Computed values

AM05 gives NbWC2 in Pmm2 a density of states within about 0.2 eV of the Fermi energy of 0.629 states/eV per atom and a mean Fermi speed of 3.614 10⁵ m/s.

MACE-MPA-0 (machine-learned potential) gives ordered ZnS0.6Se0.4 in R3m ((10-10) plane strained biaxially by -1.5%) an elastic strain energy of 3.541 meV/atom and a mean in-plane stress σ_∥ (positive = tensile) of -1.760 GPa.

SCAN predicts that a sheet of In2TeSe (+3% biaxial strain in its plane) (remark: doubtful) has an ionization energy of 5.97 eV.

GGA-PBE predicts that ordered In0.5Al0.5GaO3 in R3 (+1% [1-100] uniaxial strain) has a V/N of 10.5 Å³ per atom.

WC gives rocksalt InN a G_VRH of 103.7 GPa, an E_VRH of 260.4 GPa, an elastic stiffness constant C11 of 283.6 GPa, an elastic stiffness constant C12 of 124.7 GPa, an elastic stiffness constant C44 of 123.8 GPa and a Poisson's ratio (Voigt–Reuss–Hill average) of 0.256.

r²SCAN predicts that cubic KCdF3 in Pm-3m (remark: doubtful) has a calculated VBM–CBM gap of 3.79 eV.

GGA-PBEsol predicts that ZrTiO4 in I-4m2 (-3% biaxial strain in the (001) plane) has an elastic strain energy of 18.97 meV/atom and a mean in-plane stress σ_∥ (positive = tensile) of -7.810 GPa.

r²SCAN predicts that Zr3Nb3SnSb in R3 has a density of states within about 0.2 eV of the Fermi energy of 1.226 states/eV per atom.

Measurements on SiO2 (P3221) at ambient pressure find a volume of 12.55 Å³/atom (diffraction). PET-OMAD-S+D3(BJ) (machine-learned potential) gives SiO2 in Ibam (under an applied pressure of 8 GPa) (remark: doubtful: it relaxed to a cell whose proportions differ from the given one's by over 8%) a V/N of 10.2 Å³ per atom.

PBE+SOC gives MgPbPAs in R3m a density of states within about 0.2 eV of the Fermi energy of 0.188 states/eV per atom and a mean Fermi speed of 2.796 10⁵ m/s.

Experimentally, TiO2 (P42/mnm) has a volume of 10.39 Å³/atom (300 K, diffraction). Buckingham (force field) gives TiO2 in P3121 a V/N of 21.4 Å³ per atom.

GGA-PBEsol predicts that cubic KTaO3 (initialized in the P4/mbm phase) has a ΔE relative to Pnma of -255.8 meV/atom.